Computed values

As measured, NiMnO3 (rhombohedral, R-3) has a band gap of 2.2 eV (nanostructure, UV-visible absorption). Calculations on NiMnO3 (space group #146) with DFT (PBEsol) yield a calculated energy band gap of 0.4 eV.
With HSE06@PBE, we obtain for an ultrathin sheet of SnTe a calculated energy band gap of 0.8 eV.
In experiments on ZnO (F-43m), the band gap is 3.27 eV (zinc blende). Calculations on ZnO (space group #216) with HSE06@PBE yield a calculated energy band gap of 2.4 eV.
With HSE06+D3(BJ), we obtain for a sheet of Bi3SbSe6 a calculated energy band gap of 1.2 eV.
Experiment gives Si0.5Ge0.5 (alloy, amorphous) an optical gap of 1.45 eV (film, hydrogenated a-Si,Ge:H, about 50 at.% Ge, glow discharge, Tauc plot). With DFT (r2SCAN), we obtain for SiGe (space group #40) (+1% uniaxial strain along [010]) a calculated energy band gap of 0.6 eV.
Calculations on ScTaO4 (space group #115) (on the lattice of YTaO4) with DFT (LDA) yield a calculated energy band gap of 2.6 eV.
With PBEsol0, we obtain for GeSiO4 (space group P2) a calculated energy band gap of 6.8 eV.
With HSE06@PBE, we obtain for PbAs2O6 (space group #162) (on the lattice of HgAs2O6) a calculated energy band gap of 2.9 eV.